Task: estimate the DFT-PBEsol result for PdCoSb4 (P21/c).
Answer: volume per atom 21.0 Å³ per atom

Q: What does DFT-PBEsol give for selenium-site nitrogen (6-fold site) in Ti₃Se₄ (P6₃/m) (1 in 16)?
A: The substitutional energy is 0.65 eV.

Task: estimate the r2SCAN+rVV10 result for tin-site indium in TiRhCoSn (F4̄3m) (1 in 8) (remark: not the ground state).
Answer: N(E) within ~0.4 eV of E_F 0.267 states/eV per atom, spin polarization near the Fermi level 82.24 %, total spin moment m_s of the cell 15 μB and largest single-site spin moment (m_max) 1.612 μB

Task: estimate the DFT-HSE06 result for Cr₂GaSe₄ (Fd3̄m).
Answer: N(E) within ~0.4 eV of E_F 0.254 states/eV per atom, spin polarization near the Fermi level 55.87 % and largest single-site spin moment (m_max) 3.326 μB

Task: estimate the DFT-PBEsol result for aluminum-site lead (14-fold site) in LaCr₄Al₈ (C2/m) (1 in 16).
Answer: N(E) within ~0.4 eV of E_F 0.770 states/eV per atom, spin polarization near the Fermi level -5.41 %, total spin moment m_s of the cell 4.951 μB and largest single-site spin moment (m_max) 0.895 μB

Q: What does r2SCAN+SOC give for the (100) surface of Cu8Ge (I4/mmm) (11.4 Å film)?
A: The WF is 4.38 eV.

Task: estimate the DFT-HSE06 result for Al2NP (P1).
Answer: calculated band gap 0.91 eV

Q: What does PET-OMat-S (machine-learned potential) give for Hf substituting for Co in B2 CoGa (Pm-3m) (1 in 16)?
A: The substitutional energy is 1.12 eV.

Q: What does DFT-PBEsol give for Cd substituting for Ga (site 2 of 3) in Mg2NiGa8 (Cmmm) (1 in 24)?
A: The N(E) within ~0.4 eV of E_F is 0.361 states/eV per atom.

Q: What does DFT-HSE06 give for Pb₂RuBiO₆(001) surface (P2₁/c) (12.5 Å film) (remark: not the ground state)?
A: The total magnetic moment per atom is 0.30 Bohr magnetons per atom.

Task: estimate the HISS result for PdIn(100) surface (C2/m) (17.7 Å film).
Answer: N(E) within ~0.2 eV of E_F 0.358 states/eV per atom

Task: estimate the DFT-r2SCAN result for ZrMoHfTaC₂N₂ (C2/m).
Answer: volume per atom 11.4 Å³ per atom

Q: What does MACE-MPA-0 (machine-learned potential) give for CaScSe₂ (P4/mmm)?
A: The G_VRH is 38.07 GPa, the VRH Young's modulus is 94.03 GPa, the elastic constant C11 is 106.5 GPa, the elastic constant C12 is 54.22 GPa, the elastic constant C13 is 18.86 GPa and the elastic constant C33 is 135.8 GPa.

Task: estimate the HSEsol result for F substituting for S (next to 2 Hf and 1 Sb) in a sheet of HfSbS4 (1 in 24).
Answer: N(E) within ~0.4 eV of E_F 0.157 states/eV per atom

Q: What does DFT-HSE06 give for a neutral missing aluminum atom (site 1 of 2) in Al₄ZrTiO₁₀ (Amm2) (48-atom cell)?
A: The calculated largest gap near E_F is 2.466 eV, the calculated occupied-unoccupied gap is 2.466 eV, the total spin moment m_s of the cell is 3 μB and the largest single-site spin moment (m_max) is 0.778 μB.

Task: estimate the rVV10 result for niobium-site cerium in 2H-niobium(IV) sulfide (P6₃/mmc) (25% Ce).
Answer: N(E) within ~0.4 eV of E_F 0.727 states/eV per atom

Task: estimate the HSEsol result for a neutral missing tungsten atom (site 2 of 2) in W₂TiMoTe₈ (P3m1) (36-atom cell).
Answer: N(E) within ~0.4 eV of E_F 0.338 states/eV per atom

Task: estimate the DFT-HSE06 result for a neutral missing nickel atom in YHfNi (P4/nmm) (24-atom cell).
Answer: N(E) within ~0.4 eV of E_F 0.718 states/eV per atom

Task: estimate the MACE-MPA-0+D3(BJ) (machine-learned potential) result for a sheet of MoSTe (Pmmn) (2 layers).
Answer: cleavage energy E_cl 0.56 J/m^2

Task: estimate the DFT-PBEsol result for the (11-20) surface of LaPdAuAg (R3m) (4.6 Å film).
Answer: surface energy σ 1.09 J/m^2

Task: estimate the MACE-MPA-0 (machine-learned potential) result for a neutral silver antisite on the aluminum site (site 1 of 2) in Sc₄AgAl₃ (Pmmm) (32-atom cell, from the pure elements).
Answer: defect formation energy 0.34 eV

Q: What does DFT-HSE06 give for indium-site ruthenium in InGaS₃ (P6₁) (1 in 6) (remark: doubtful: the run may have ended in a false, metastable or unconverged electronic or spin state)?
A: The calculated largest gap near E_F is 0.255 eV, the calculated occupied-unoccupied gap is 0.000 eV, the total spin moment m_s of the cell is 0.500 μB and the largest single-site spin moment (m_max) is 0.376 μB.
In experiments on undoped InGaS3 (P61), the band gap is 2.73 eV (imaging spectroscopic ellipsometry).

Q: What does DFT-r2SCAN give for a neutral missing lead atom (site 1 of 2) in Pb₂CdSnTe₄ (R3m) (32-atom cell)?
A: The calculated largest gap near E_F is 0.512 eV and the calculated occupied-unoccupied gap is 0.043 eV.

Task: estimate the DFT-PBEsol result for the (010) surface of TaSiC2 (Cm) (4.9 Å film).
Answer: N(E) within ~0.2 eV of E_F 0.209 states/eV per atom

Task: estimate the DFT-HSE06 result for the (110) surface of Mn2IrSi (F-43m) (4.1 Å film).
Answer: total magnetic moment per atom 2.24 Bohr magnetons per atom

Task: estimate the DFT-r2SCAN result for Cu₂P(100) surface (P4/nmm) (10.9 Å film).
Answer: average nearest-neighbor distance 2.284 angstrom, distance between the top and bottom atomic planes of the slab 9.548 angstrom and shortest interatomic distance 2.203 angstrom

Q: What does DFT-PBEsol give for selenium-site iodine (next to 3 Sn) in a sheet of Sn₃TeSe₈ (1 in 24)?
A: The WF is 5.07 eV.

Task: estimate the BLYP result for La substituting for Ba (14-fold site) in Ba3Ag2 (R-3) (1 in 18) (remark: doubtful: it includes the strain energy of another functional's geometry).
Answer: substitutional energy 0.53 eV

Q: What does DFT-r2SCAN give for La₂ScZn (P4mm)?
A: The length of lattice vector a is 3.569 angstrom and the unit-cell edge length c is 8.803 angstrom.

Q: What does DFT-HSE06 give for La₂Au₆Al(112̄0) surface (P3̄m1) (6.3 Å film) (remark: doubtful: it includes the strain energy of another functional's geometry)?
A: The surface energy σ is 0.89 J/m^2.

Task: estimate the r2SCAN+D3(BJ)-ATM result for Na₂LaSbTe₄ (P2/m).
Answer: effective mass of electrons 0.25 m_0

Task: estimate the PET-OMat-S (machine-learned potential) result for AgAs₂(001) surface (P2₁/c) (7.7 Å film).
Answer: surface energy σ 0.61 J/m^2